Task: estimate the evGW0@PBEsol result for a sheet of Ge2SeTe (+0.75% biaxial strain in its plane).
Answer: calculated band gap 1.03 eV

Task: estimate the DFT-r2SCAN result for NaMnSb₂ in P4/nmm, no. 129 (remark: doubtful).
Answer: lattice constant c 11.95 Å

Task: estimate the DFT-r2SCAN result for ScInPo2 in P-3m1.
Answer: bulk modulus 32 GPa

Task: estimate the HSE12s result for Tb2O3 in P-3m1 (+2% biaxial strain in the (0001) plane).
Answer: largest spin moment on one atom 5.909 μB

Task: estimate the DFT-r2SCAN result for Ta₁₁Mn in Cmmm, no. 65.
Answer: volume 17.5 Å³ per atom

Task: estimate the rVV10 result for C₁₈H₁₀Cl₂O₂S₂ in P1̄, no. 2 (pressure: 1 GPa).
Answer: calculated band gap 1.18 eV
When C18H10Cl2O2S2 (P-1) at ambient pressure is measured, the optical gap is 2.08 eV (295 K, optical spectroscopy).

Q: What does DFT-PBEsol give for SnGeO4 in I-4m2?
A: The volume is 12.1 Å³ per atom.

Q: What does DFT-r2SCAN give for BeP₂ (beryllium diphosphide) in P2₁/c, no. 14 (pressure: 2.5 GPa)?
A: The hole mass (harmonic mean over directions) is 0.415 m_e.

Q: What does DFT (LDA) give for WGeO4 in P4/mmm?
A: The density of states within about 0.2 eV of the Fermi level is 0.536 states/eV per atom.

Task: estimate the HISS+SOC result for AuPb in P63/mmc (on the lattice of AuSn).
Answer: density of states within about 0.2 eV of the Fermi level 0.275 states/eV per atom and mean Fermi velocity 12.87 10⁵ m/s

Task: estimate the PET-MAD-S 1.6 (machine-learned potential) result for Sr₄Sc₂C in I4₁/amd, no. 141 (pressure: 3 GPa).
Answer: volume 31.5 Å³ per atom

Q: What does WC give for CaCu₄SbAs in Cmmm, no. 65 (pressure: 12 GPa)?
A: The volume is 14.9 Å³ per atom.

Task: estimate the DFT-r2SCAN result for Cd₅Al₂ in C2/c, no. 15.
Answer: calculated band gap 0.00 eV

Q: What does DFT-HSE06 give for MgSn₅Se₆ in C2/m, no. 12?
A: The calculated band gap is 0.47 eV.

Task: estimate the DFT-r2SCAN result for Zr₂SnP in P6₃/mmc, no. 194.
Answer: density 6.480 g/cm³, mean distance to the nearest neighbour 2.688 Å, lattice constant a 3.701 Å, lattice constant c 14.35 Å and mean distance from the Sn site to its 6 nearest neighbours 3.034 Å

Q: What does OFR2 give for MnB₄ (manganese tetraboride) in Immm, no. 71 (biaxially strained by +1.5% in the (001) plane, cell otherwise fixed)?
A: The density of states within about 0.2 eV of the Fermi level is 0.120 states/eV per atom, the spin polarisation near the Fermi level is -22.32 % and the largest spin moment on one atom is 0.634 μB.

Task: estimate the DFT-r2SCAN result for ScSnN in P-6m2.
Answer: energy of formation -0.84 eV per atom

Q: What does DFT-PBEsol give for ordered W₀.₇₅Mo₀.₂₅O₃ in I4mm, no. 107 (pressure: 6 GPa) (remark: doubtful)?
A: The mean electron mass is 0.23 electron masses.

Task: estimate the DFT-r2SCAN result for ScOs₂Ge₂ in I4/mmm, no. 139.
Answer: calculated band gap 0.00 eV

Task: estimate the DFT-r2SCAN result for In₂GaP₂As in Immm, no. 71 (pressure: 15 GPa).
Answer: reflectance at 589 nm 39.80 %, refractive index at 589 nm 4.166, refractive index at 193 nm 1.067 and extinction coefficient at 193 nm 2.178

Task: estimate the DFT-r2SCAN result for NaSrHfNbO6 in F-43m (+1% biaxial strain in the (001) plane).
Answer: energy relative to the unstrained cell 3.253 meV/atom and mean in-plane stress, positive in tension 4.203 GPa

Q: What does r2SCAN+D3(BJ) give for SnSc₆Te₁₀ in R3̄m, no. 166 (+1.5% (0001) biaxial strain)?
A: The volume is 30.8 Å³ per atom.

Task: estimate the vdW-DF-cx result for MgNi₂Al in P6₃/mmc, no. 194.
Answer: energy of formation -0.33 eV per atom

Q: What does HSE12s give for MgAg₅Al₄ in P4/mmm, no. 123 (lattice parameters set to MgPd₅Al₄ values)?
A: The density of states within about 0.2 eV of the Fermi level is 0.167 states/eV per atom.